Simulation summary

orthorhombic BaLaSn3 (Cmcm) by DFT (r2SCAN) => unscreened plasma energy of free electrons 2.30 eV, least unscreened plasma energy over polarisations 1.52 eV, lowest plasmon 11.44 eV, sunlight absorbed by an opaque piece 52 %, daylight through a 10 nm film 30 %, width of hyperbolic range 0.00 eV
cubic V3Al2C (P4132) by DFT (r2SCAN) => unscreened plasma energy of free electrons 2.03 eV, lowest plasmon 19.48 eV, sunlight absorbed by an opaque piece 45 %, daylight through a 10 nm film 25 %, mean interband ε2 from 800 to 2500 nm 38
dhcp Pd (P63/mmc) by DFT (r2SCAN) => unscreened plasma energy of free electrons 6.07 eV, least unscreened plasma energy over polarisations 5.38 eV, lowest plasmon 7.89 eV, plasmonic quality −ε1/ε2 at 633 nm 0.71, sunlight absorbed by an opaque piece 26 %, daylight through a 10 nm film 21 %; vs expt.: Pd (Fm-3m): plasma energy = 5.46 eV (Drude fit by eye to infrared optical constants)
tetragonal BaPt3In4 (P4/mmm) by DFT (r2SCAN) => unscreened plasma energy of free electrons 5.15 eV, least unscreened plasma energy over polarisations 4.49 eV, lowest plasmon 11.57 eV, plasmonic quality −ε1/ε2 at 633 nm 0.70, sunlight absorbed by an opaque piece 33 %, daylight through a 10 nm film 39 %
monoclinic AgSe (C2/c) by DFT (r2SCAN) => unscreened plasma energy of free electrons 4.74 eV, least unscreened plasma energy over polarisations 2.50 eV, lowest plasmon 3.38 eV, width of clear window above plasmon 0.00 eV, plasmonic quality −ε1/ε2 at 633 nm 0.33, sunlight absorbed by an opaque piece 45 %
orthorhombic Ti2AgN (Cmcm) by DFT (r2SCAN) => unscreened plasma energy of free electrons 2.70 eV, least unscreened plasma energy over polarisations 1.95 eV, lowest plasmon 12.39 eV, plasmonic quality −ε1/ε2 at 633 nm 0.13, sunlight absorbed by an opaque piece 42 %, daylight through a 10 nm film 26 %
La2Pt3Ga5 (Ibam) by DFT (r2SCAN) => unscreened plasma energy of free electrons 2.63 eV, least unscreened plasma energy over polarisations 2.37 eV, lowest plasmon 13.76 eV, plasmonic quality −ε1/ε2 at 633 nm 0.04, sunlight absorbed by an opaque piece 44 %, daylight through a 10 nm film 32 %
Mg2Fe3Ge (P63/mmc) by DFT (r2SCAN) => unscreened plasma energy of free electrons 1.52 eV, least unscreened plasma energy over polarisations 1.35 eV, lowest plasmon 16.43 eV, sunlight absorbed by an opaque piece 45 %, daylight through a 10 nm film 19 %, width of hyperbolic range 0.00 eV
hexagonal YPd6Sn4 (P-6m2) by DFT (r2SCAN) => unscreened plasma energy of free electrons 3.37 eV, least unscreened plasma energy over polarisations 3.23 eV, lowest plasmon 13.24 eV, sunlight absorbed by an opaque piece 42 %, daylight through a 10 nm film 25 %, width of hyperbolic range 0.00 eV
tetragonal LaCu4Zn8 (I4/mmm) by DFT (r2SCAN) => unscreened plasma energy of free electrons 4.71 eV, least unscreened plasma energy over polarisations 4.55 eV, lowest plasmon 12.67 eV, plasmonic quality −ε1/ε2 at 633 nm 0.43, sunlight absorbed by an opaque piece 30 %, daylight through a 10 nm film 20 %
BaIn2Si2 (Cmcm) by DFT (r2SCAN) => unscreened plasma energy of free electrons 2.45 eV, least unscreened plasma energy over polarisations 1.95 eV, lowest plasmon 11.66 eV, sunlight absorbed by an opaque piece 51 %, daylight through a 10 nm film 17 %, width of hyperbolic range 0.07 eV
orthorhombic Y3Ag4Zn4 (Immm) by DFT (r2SCAN) => unscreened plasma energy of free electrons 4.83 eV, least unscreened plasma energy over polarisations 4.38 eV, lowest plasmon 11.63 eV, plasmonic quality −ε1/ε2 at 633 nm 1.1, sunlight absorbed by an opaque piece 29 %, daylight through a 10 nm film 42 %